Simulation summary

We ran r²SCAN on rhombohedral Pd4SeS7 [R3, #146] (remark: doubtful: the cell and its end members may not have kept one structure) and found that its excess enthalpy over a mechanical mixture of Pa-3 PdSe2 and Pa-3 PdS2 is 8.504 meV/atom. When rhombohedral K4ZnAs2 [R-3m, #166] is calculated with GGA-PBE (remark: doubtful), the static relative permittivity is 9.0. We ran GGA-PBE on L10 NiPt [P4/mmm, #123] and found that its volume is 13.4 Å³/atom. When AgCu2Sn [P21/m] is calculated with MACE-MPA-0 (machine-learned potential), the Voigt–Reuss–Hill shear modulus is 23.30 GPa and the isotropic Young's modulus in the Voigt–Reuss–Hill (VRH) scheme is 64.31 GPa. We ran GGA-PBEsol on P at the S position (P_S) in tetragonal Cu2S [I41/amd, #141] (+0.75% biaxial strain in the (001) plane, 1/8 doping) (remark: doubtful) and found that its density of electronic states g(E) within roughly 0.4 eV on either side of the Fermi level is 0.175 states/eV per atom. When SnGe3 [Fmm2] is calculated with revPBE, the density of electronic states g(E) within roughly 0.4 eV on either side of the Fermi level is 0.088 states/eV per atom. We ran GGA-PBE on the (11-20) face of rhombohedral MgCd4Se5 [R3m, #160] (d_slab = 4.4 Å) and found that its EA is 3.81 eV. We ran GGA-PBE on the (001) face of argutite (GeO2) (d_slab = 4.4 Å) and found that its surface energy is 2.07 J/m². When the (110) face of fcc Co (d_slab = 6.1 Å) is calculated with SevenNet-0 (machine-learned potential), the surface energy is 2.33 J/m². Experiment gives Co (Fm-3m) a mean surface energy of 2.282 J/m² (high temperature, near melting point). We ran GGA-PBE on V substituting for Ti in HfZrTiN3 [P3m1] (1 in 4) and found that its substitution energy is 1.59 eV. When the (100) surface of HfZrO4 [Cmmm] (13.7 Å film) is calculated with HSE06@PBE, the ionization potential is 8.59 eV. When rhombohedral WSSe [R3m, #160] is calculated with PBE+D3(BJ), the E_form is -0.76 eV per atom. We ran HSE06@PBE on the (100) face of monoclinic GaAlO3 (d_slab = 11.7 Å) and found that its calculated minimum vertical band gap is 4.961 eV. In the lab, GaAlO3 (alloy, R-3c) shows a band gap of 6.45 eV (film, XPS energy-loss onset). When a neutral Au vacancy in Na4MgAu [I422] (24-atom cell, from the pure elements) is calculated with GGA-PBEsol, the energy of formation is 1.28 eV. When monoclinic AgP2BiSe6 [P21, #4] is calculated with GGA-PBEsol, the directionally averaged hole effective mass (harmonic mean) is 2.349 mₑ. When cubic Mg4SnSiO8 [F-43m, #216] is calculated with SevenNet-0 (machine-learned potential), the volume is 10.7 Å³/atom. We ran GGA-PBEsol on the (11-20) surface of PtSeTe [P3m1] (9.8 Å film) and found that its average nearest-neighbor distance is 2.496 angstrom, its distance between the top and bottom atomic planes of the slab is 7.510 angstrom and its minimum atomic pair distance r_min is 2.428 angstrom. When cubic Ba4TiSn3O12 [Im-3m, #229] is calculated with GGA-PBE (remark: doubtful), the directionally averaged hole effective mass (harmonic mean) is 1.061 mₑ. When a neutral S interstitial in TaWS2Se2 [P3m1] (24-atom cell) is calculated with r2SCAN+rVV10, the displacement d_max of the most displaced host atom is 1.274 angstrom. When trigonal Ag3In [P-3m1, #164] is calculated with GGA-PBEsol, the density of electronic states g(E) within roughly 0.2 eV on either side of the Fermi level is 0.291 states/eV per atom and the average v_F is 10.75 10⁵ m/s. When a neutral O vacancy defect (Vac_O) (site 4 of 6) in orthorhombic HfZr3O8 [Amm2, #38] (24-atom supercell, referenced to the pure elements) is calculated with RPBE, the energy of formation is 5.84 eV. We ran optB86b-vdW on a neutral H interstitial (H_i) in tetragonal ThCr2Si2 [I4/mmm, #139] (25-atom supercell) and found that its density of electronic states g(E) within roughly 0.4 eV on either side of the Fermi level is 0.850 states/eV per atom, its total spin magnetic moment of the cell is 0.001 μ_B and its largest local magnetic moment (spin contribution) is 2.132 μ_B. When a 2D form of monoclinic SnGeS2Se2 [C2/m, #12] (1-layer) is calculated with r2SCAN+D3(BJ), the average nearest-neighbor distance is 2.513 angstrom, the out-of-plane distance between the outermost atoms is 3.172 angstrom, the a is 3.619 angstrom and the b-axis lattice constant is 6.275 angstrom. We ran PBE+D3(BJ) on 3R-MoSe2 [R3m, #160] and found that its volume is 19.6 Å³/atom. When orthorhombic MnCoAlIn [Imma, #74] is calculated with r²SCAN, the density of electronic states g(E) within roughly 0.4 eV on either side of the Fermi level is 0.628 states/eV per atom, the near-E_F spin polarization is -49.45 % and the largest local magnetic moment (spin contribution) is 3.413 μ_B. We ran HSE on a sheet of Bi6TeS5Se3 and found that its calculated band gap is 1.55 eV. We ran PET-OMAD-S (machine-learned potential) on hexagonal Ru3Cu [P-6m2, #187] and found that its elastic stiffness c44 is 103.2 GPa, its Poisson's ratio from the Hill-averaged bulk and shear moduli is 0.286, its polycrystalline longitudinal sound velocity is 6.053 km/s, its aggregate shear-wave velocity V_S is 3.311 km/s and its Debye characteristic temperature from elastic data is 467.1 K. We ran HSE on a neutral O vacancy defect (Vac_O) (site 2 of 3) in monoclinic TiSi3O8 [C2/m, #12] (36-atom supercell) (remark: doubtful) and found that its calculated largest gap near E_F is 1.745 eV. We ran PBEsol+D3(BJ) on monoclinic Zn2InAlGa2O8 [Cm, #8] and found that its calculated band gap is 1.39 eV. When P at the Se position (P_Se) (next to 3 W) in hexagonal TaWSe4 [P-6m2, #187] (+0.5% biaxial strain in the (0001) plane, 1/16 doping) is calculated with GGA-PBE (remark: doubtful), the density of electronic states g(E) within roughly 0.4 eV on either side of the Fermi level is 0.447 states/eV per atom. We ran PBE0@PBE on the (100) face of orthorhombic Cd3SSeTe [Imm2, #44] (d_slab = 4.4 Å) and found that its calculated minimum vertical band gap is 3.080 eV. We ran GGA-PBE on the (110) face of tetragonal Li2ClBr [P4/mmm, #123] (d_slab = 5.3 Å) and found that its ionization potential is 6.98 eV.